Computed values

Crystal & Space group & measured & Theory & Remark & Heat of formation [eV atom⁻¹] \\
\hline
Tb2O2S & No. 164 & formation enthalpy = -1763 kJ/mol (powder, average of compiled experimental values) & SevenNet-0 (machine-learned potential) & - & -3.2 \\
Ra2SrBr6 (radium strontium bromide) & No. 189 & - & PET-MAD-S 1.6 (machine-learned potential) & - & -2.6 \\
Ba2Sb3AsBi2 & No. 1 & - & vdW-DF-cx & doubtful: it includes the strain energy of another functional's geometry & -0.5 \\
Rb3TeH & No. 221 & - & PBEsol & - & -0.7 \\
ZnCdGeSiAs4 & I-4 & - & LDA & - & -0.1 \\
Na2TlInI4 (sodium thallium indium iodide) & No. 10 & - & r2SCAN+rVV10 & doubtful: it includes the strain energy of another functional's geometry & -1.2 \\
Sn3TeSe5 & No. 156 & - & HSE06+D3(BJ) & - & -0.4 \\
La2I5Br & No. 38 & - & rVV10 & - & -2.0 \\